1. BaHgS2 (R-3m): r²SCAN+rVV10 with independent particles and HSE06's gap, at long wavelengths long-wavelength birefringence in the independent-particle approximation 0.432, index of refraction n(λ → ∞) at the independent-particle level 1.98
2. SbSI (No. 12): r²SCAN+rVV10 with independent particles and r²SCAN+rVV10's gap, at long wavelengths long-wavelength birefringence in the independent-particle approximation 0.797, index of refraction n(λ → ∞) at the independent-particle level 3.20; vs observed: SbSI (phase not stated): refractive index = 2.7 (least principal value)
3. chalcopyrite ZnGeAs₂: r²SCAN with independent particles and r²SCAN's gap, at long wavelengths long-wavelength birefringence in the independent-particle approximation 0.052, index of refraction n(λ → ∞) at the independent-particle level 3.73; vs observed: refractive index = 3.5 (experimental value quoted from a compilation)
4. InZnSbTe (No. 31): r²SCAN+rVV10 with independent particles and HSE06's gap, at long wavelengths long-wavelength birefringence in the independent-particle approximation 0.075, index of refraction n(λ → ∞) at the independent-particle level 3.19
5. ScSBr (No. 63): r²SCAN with independent particles and HSE06's gap, at long wavelengths long-wavelength birefringence in the independent-particle approximation 0.145, index of refraction n(λ → ∞) at the independent-particle level 2.14
6. Au₃KTe₂ (No. 164): r²SCAN+rVV10 with independent particles and HSE06's gap, at long wavelengths long-wavelength birefringence in the independent-particle approximation 0.043, index of refraction n(λ → ∞) at the independent-particle level 2.88
7. TiCaN₂ (No. 59): r²SCAN+rVV10 with independent particles and HSE06's gap, at long wavelengths long-wavelength birefringence in the independent-particle approximation 0.128, index of refraction n(λ → ∞) at the independent-particle level 2.64
8. Al₁₂Sr₈O₂₁Te₂ (No. 1): r²SCAN with independent particles and HSE06's gap, at long wavelengths long-wavelength birefringence in the independent-particle approximation 0.136, index of refraction n(λ → ∞) at the independent-particle level 1.87
9. BiSI (Pmmn): r²SCAN+rVV10 with independent particles and r²SCAN+rVV10's gap, at long wavelengths long-wavelength birefringence in the independent-particle approximation 0.542, index of refraction n(λ → ∞) at the independent-particle level 3.16
10. BaSrCu4O4 (I-4m2): r²SCAN with independent particles and HSE06's gap, at long wavelengths long-wavelength birefringence in the independent-particle approximation 0.036, index of refraction n(λ → ∞) at the independent-particle level 2.23
11. BaSn4O2(BO3)2 (C2/c): r²SCAN with independent particles and HSE06's gap, at long wavelengths long-wavelength birefringence in the independent-particle approximation 0.050, index of refraction n(λ → ∞) at the independent-particle level 2.04
12. ZrInKBr₆ (No. 146): r²SCAN+rVV10 with independent particles and HSE06's gap, at long wavelengths long-wavelength birefringence in the independent-particle approximation 0.048, index of refraction n(λ → ∞) at the independent-particle level 2.08
13. ReNaO₂F₄ (No. 113): r²SCAN+rVV10 with independent particles and HSE06's gap, at long wavelengths long-wavelength birefringence in the independent-particle approximation 0.021, index of refraction n(λ → ∞) at the independent-particle level 1.72
14. W3Se2S4 (P-62m): r²SCAN+rVV10 with independent particles and HSE06's gap, at long wavelengths long-wavelength birefringence in the independent-particle approximation 0.713, index of refraction n(λ → ∞) at the independent-particle level 3.15
15. Ni₃Rb₂S₄ (No. 69): r²SCAN+rVV10 with independent particles and HSE06's gap, at long wavelengths long-wavelength birefringence in the independent-particle approximation 0.148, index of refraction n(λ → ∞) at the independent-particle level 2.41
16. CuSr₂SbI₂ (No. 160): r²SCAN+rVV10 with independent particles and HSE06's gap, at long wavelengths long-wavelength birefringence in the independent-particle approximation 0.325, index of refraction n(λ → ∞) at the independent-particle level 2.48